vdW-DF3-opt1 predicts that MoTaW2 (010) (Imm2) (11.2 Å film) has a WF of 4.89 eV.
DFT (LDA) gives a substitutional Pb impurity at the Zn site (Pb_{Zn}) in ilmenite-type zinc tin trioxide (R-3) (1 in 8) a computed widest band gap in the vicinity of the Fermi level of 0.945 eV and a computed electronic gap between occupied and empty levels of 0.945 eV. As measured, undoped ZnSnO3 (R-3) has a band gap of 3.7 eV (powder, optical absorption).
DFT-HSE06 predicts that divanadium trioxide (100) (C2/m) (9.9 Å film) has a WF of 5.02 eV. Experiment gives V2O3 (R-3c) a work function of 4.9 eV (photoemission spectroscopy).
PBEsol+SOC predicts that AgAl2Ti (I-4m2) has a lowest optical-branch frequency at the BZ center (negative for an imaginary mode) of 156.5 cm^-1.
MGGAC gives Pb substituting for Nb (site 1 of 3) in TaNb6C2N5 (P-6m2) (5.56% Pb) an electronic density of states near the Fermi level (within about 0.4 eV) of 0.367 states/eV per atom.
DFT-HSE06 predicts that the neutral O self-interstitial (O_{i}) in manganese(IV) oxide (Pnnm) (24-atom cell, O-rich) (remark: doubtful: it includes the strain energy of another functional's geometry) has a ΔE_f of 3.96 eV.
DFT-r2SCAN predicts that Ir9V2Zn (P4/mmm) has an a-axis lattice constant of 3.819 Å and a unit-cell edge length c of 11.45 Å.
DFT-r2SCAN gives triuranium silicide (101) (I4/mcm) (9.7 Å film) an electronic density of states near the Fermi level (within about 0.2 eV) of 2.229 states/eV per atom.